Q: What does LDA give for BeCu2SiS4 [Ama2]?
A: The volume per atom is 16 Å3/atom.

Task: estimate the PBEsol result for Hf2W2N3 [Imm2] (-2% biaxial strain in the (010) plane).
Answer: volume per atom 11 Å3/atom

Q: What does BEEF-vdW give for In4NPAs2 [P-4m2]?
A: The volume per atom is 25 Å3/atom.

Q: What does r2SCAN+D3(BJ) give for CuSeF [C2/m]?
A: The volume per atom is 16 Å3/atom.

Q: What does PBEsol give for TiMn5Ge2 [P-4m2] (at 12 GPa)?
A: The volume per atom is 11 Å3/atom.

Q: What does LDA give for CsY2F7 [Cmmm]?
A: The volume per atom is 17 Å3/atom.

Task: estimate the PBEsol result for Ti3Pt5 [P2/m].
Answer: volume per atom 15 Å3/atom
In experiments on Ti3Pt5 (Ibam), the volume is 15.21 Å³/atom (diffraction).

Q: What does OFR2 give for ScSb [P4/mmm]?
A: The volume per atom is 23 Å3/atom.
As measured, ScSb (Fm-3m) has a volume of 25.05 Å³/atom (diffraction).

Task: estimate the r2SCAN result for Pb3Ge5Se2Te6 [Cm].
Answer: volume per atom 30 Å3/atom

Q: What does r2SCAN give for Fr2AgF6 [Fm-3m]?
A: The volume per atom is 22 Å3/atom.

Task: estimate the r2SCAN result for Al6N5As [R3].
Answer: volume per atom 12 Å3/atom

Task: estimate the optPBE-vdW result for ScBiS [P4/nmm].
Answer: volume per atom 24 Å3/atom

Task: estimate the rVV10 result for C5H5BrNO4Re [P-1] (at 2 GPa).
Answer: volume per atom 11 Å3/atom
In the lab, C5H5BrNO4Re (P-1) at ambient pressure shows a volume of 12.58 Å³/atom (293 K, diffraction).

Task: estimate the SG4 result for Al2Ni [I41/amd].
Answer: volume per atom 14 Å3/atom

Task: estimate the PET-OMat-S (machine-learned potential) result for Rh3Te2 [R32].
Answer: volume per atom 20 Å3/atom
Measurements on Rh3Te2 (Cmcm) find a volume of 17.70 Å³/atom (diffraction).

Task: estimate the LDA result for wurtzite InAs [P63mc] ((10-10) plane strained biaxially by +0.8%).
Answer: volume per atom 28 Å3/atom
Experimentally, unstrained InAs (F-43m) has a volume of 27.79 Å³/atom (diffraction).

Task: estimate the CHGNet 0.3.0 (machine-learned potential) result for Cs4CrGeBr12 [R-3m] (-3% uniaxial deformation along [0001]).
Answer: volume per atom 36 Å3/atom

Task: estimate the r2SCAN result for Mo3Rh2Cu3 [R32].
Answer: volume per atom 14 Å3/atom

Q: What does PET-OMat-S (machine-learned potential) give for Y5CoHg4 [P4/mmm] (at 1 GPa)?
A: The volume per atom is 24 Å3/atom.

Q: What does mBEEF give for hexagonal ZrO [P-62m] (at 15 gigapascals)?
A: The volume per atom is 12 Å3/atom.
As measured, ZrO (Fm-3m) at ambient pressure has a volume of 12.33 Å³/atom (diffraction).

Q: What does MACE-MPA-0 (machine-learned potential) give for β-MnO2 ((001) plane strained biaxially by +0.75%)?
A: The volume per atom is 10 Å3/atom.
Experimentally, unstrained MnO2 (P42/mnm) has a volume of 9.25 Å³/atom (diffraction).

Q: What does PET-OMAD-S (machine-learned potential) give for ZrNbSi2Bi2 [P4mm]?
A: The volume per atom is 20 Å3/atom.

Q: What does HSE06 give for TaMoSi2C4 [P3m1]?
A: The volume per atom is 12 Å3/atom.

Q: What does r2SCAN give for La3SO3 [R-3]?
A: The volume per atom is 21 Å3/atom.